formula  symmetry  system  method  remark  result  measured
TiO2-II  -  Ga_Ti center, x_Ga = 25%  DFT-PBEsol  -  calculated widest gap near the Fermi level 2.206 eV; calculated gap between filled and empty levels 0.000 eV  TiO2 (Pbcn): band gap = 3.18 eV (powder, nanostructure, valence-loss EELS and UV-VIS diffuse reflectance)
Tl3VS4 (thallium vanadium sulfide)  #217  I_S center, 1-in-16 replacement  DFT-PBE  -  calculated widest gap near the Fermi level 1.612 eV; calculated gap between filled and empty levels 0.000 eV  undoped Tl3VS4 (I-43m): band gap = 1.8 eV
ordered AlP0.5As0.5  #156  -  HSEsol  -  calculated widest gap near the Fermi level 2.442 eV; calculated gap between filled and empty levels 2.442 eV  -
Ca4Al6O13 (calcium aluminum oxide)  #217  -  HSE06@PBE  -  calculated widest gap near the Fermi level 5.451 eV; calculated gap between filled and empty levels 5.451 eV  -
Ge3N4  #220  C_N center, x_C = 6.25%  HSE06@PBE  -  calculated widest gap near the Fermi level 2.175 eV; calculated gap between filled and empty levels 2.175 eV; net spin moment of the cell 1 μB; largest spin moment on one atom 0.235 μB  -
K2MoO4 (potassium molybdenum oxide)  #227  Mo-site vanadium, x_V = 12.5%  PBE0  -  calculated widest gap near the Fermi level 4.130 eV; calculated gap between filled and empty levels 2.140 eV; net spin moment of the cell 1 μB; largest spin moment on one atom 0.266 μB  -
Tl2PdCl4  P4/mmm  -  LAK  -  calculated widest gap near the Fermi level 1.516 eV; calculated gap between filled and empty levels 1.516 eV  -
AlPS4  P-42c  -  r2SCANh  -  calculated widest gap near the Fermi level 3.468 eV; calculated gap between filled and empty levels 3.468 eV  -
ordered CdS0.5Te0.5  #156  with -0.75% equibiaxial strain parallel to (0001) in the ordered crystal's frame  r2SCAN0  -  calculated widest gap near the Fermi level 1.909 eV; calculated gap between filled and empty levels 1.909 eV  -
ordered MoS1.25Se0.75  #156  As_S center (site 3 of 5), x_As = 5%  r2SCAN+D3(BJ)  doubtful  calculated widest gap near the Fermi level 0.343 eV  -
Si3N4  #141  Al_Si center (6-fold site), 1-in-12 replacement  DFT-PBE  doubtful: the moment doesn't fit the electron count, so bands are partly filled on this k-mesh  calculated widest gap near the Fermi level 3.039 eV; calculated gap between filled and empty levels 0.000 eV  undoped Si3N4 (amorphous): band gap = 5.0 eV (stoichiometric)
ordered Hf0.5Zr0.5SiO4  #119  Sb_Si center (site 2 of 2), x_Sb = 25%  DFT-HSE06  doubtful: a missing or small moment may come from starting with too little spin, or none  calculated widest gap near the Fermi level 2.451 eV; calculated gap between filled and empty levels 0.000 eV; net spin moment of the cell 0.000 μB; largest spin moment on one atom 0.000 μB  -
GeSi3O8  Immm  -  DFT-PBEsol  -  calculated widest gap near the Fermi level 3.813 eV; calculated gap between filled and empty levels 3.813 eV  -
ordered W0.25Mo0.75Se0.25Te1.75  #156  -  r2SCAN+rVV10  -  calculated widest gap near the Fermi level 0.380 eV; calculated gap between filled and empty levels 0.380 eV  -
SrLa2P2Cl2  #9  neutral V_La center (site 2 of 2), 28-atom simulation cell  DFT-HSE06  -  calculated widest gap near the Fermi level 1.069 eV; calculated gap between filled and empty levels 0.389 eV; net spin moment of the cell 1 μB; largest spin moment on one atom 0.108 μB  -
ordered Cd0.5Hg0.5S0.5Se0.5  #160  neutral Hg_Cd center, 28-atom simulation cell  HSEsol  -  calculated widest gap near the Fermi level 0.576 eV; calculated gap between filled and empty levels 0.576 eV  -
kotoite (Mg3B2O6)  -  neutral H_i center, 44-atom simulation cell  HSE06@PBE  -  calculated widest gap near the Fermi level 3.632 eV; calculated gap between filled and empty levels 2.363 eV; net spin moment of the cell 1 μB; largest spin moment on one atom 0.083 μB  -
KBe2BO3F2  #155  neutral V_K center, 36-atom simulation cell  DFT-HSE06  -  calculated widest gap near the Fermi level 8.065 eV; calculated gap between filled and empty levels 0.000 eV; net spin moment of the cell 1 μB; largest spin moment on one atom 0.139 μB  undoped KBe2BO3F2 (R32): optical gap = 8.43 eV (UV absorption edge)
ordered Sn0.5Ge0.5Se2  #82  -  PBE0  -  calculated widest gap near the Fermi level 2.800 eV; calculated gap between filled and empty levels 2.800 eV  -
K4HgP2 (potassium mercury phosphide)  #166  Na_K center (10-fold site), 1-in-16 replacement  HSE06@PBE  -  calculated widest gap near the Fermi level 1.590 eV; calculated gap between filled and empty levels 1.590 eV  -
ordered GaSe0.625S0.375  #156  -  r2SCAN+D4  -  calculated widest gap near the Fermi level 1.481 eV; calculated gap between filled and empty levels 1.481 eV  -
theta-Al2O3  #12  neutral V_O center (site 1 of 3), 30-atom simulation cell  DFT-PBE  -  calculated widest gap near the Fermi level 3.235 eV; calculated gap between filled and empty levels 3.235 eV  undoped Al2O3 (θ, C2/m): band gap = 7.4 eV
SiO2  P1  Ge substituting for Si (site 4 of 4), 1 in 8  HSE06@PBE  -  calculated widest gap near the Fermi level 7.009 eV; calculated gap between filled and empty levels 7.009 eV  undoped SiO2 (amorphous, fused silica): band gap = 9.0 eV (298 K)
Cd3S2Se  Cm  -  PBEsol0  -  calculated widest gap near the Fermi level 2.643 eV; calculated gap between filled and empty levels 2.643 eV  -
ordered AlP0.2As0.6Sb0.2  #8  -  DFT-PBE  -  calculated widest gap near the Fermi level 0.551 eV; calculated gap between filled and empty levels 0.551 eV  -
ZnGa2O4 spinel  -  -  DFT (LDA)  -  calculated widest gap near the Fermi level 2.232 eV; calculated gap between filled and empty levels 2.232 eV  -
YScSi2O7  #5  -  DFT (LDA)  -  calculated widest gap near the Fermi level 4.458 eV; calculated gap between filled and empty levels 4.458 eV  -
InSbSe3  -  P_Se center (next to 3 Sb) in a sheet, x_P = 16.7%  r2SCAN+D3(BJ)  -  calculated widest gap near the Fermi level 0.805 eV; calculated gap between filled and empty levels 0.000 eV  -
ordered Mg0.5Cd0.25Zn0.25Te  #156  neutral Zn_Cd center, 32-atom simulation cell  HSE06@PBE  -  calculated widest gap near the Fermi level 1.891 eV; calculated gap between filled and empty levels 1.891 eV  -
LiGaS2 (lithium gallium sulfide)  #31  -  HSE06@PBE  -  calculated widest gap near the Fermi level 2.562 eV; calculated gap between filled and empty levels 2.562 eV  LiGaS2 (Pna21): band gap = 4.15 eV
ordered Mg0.5Zn0.5S0.75Se0.25  #156  -  HSE06@PBE  -  calculated widest gap near the Fermi level 3.041 eV; calculated gap between filled and empty levels 3.041 eV  -
Ga2PAs  P3m1  -  RPBE  -  calculated widest gap near the Fermi level 0.847 eV; calculated gap between filled and empty levels 0.847 eV  Ga2PAs (alloy, F-43m): band gap = 2.0 eV (300 K)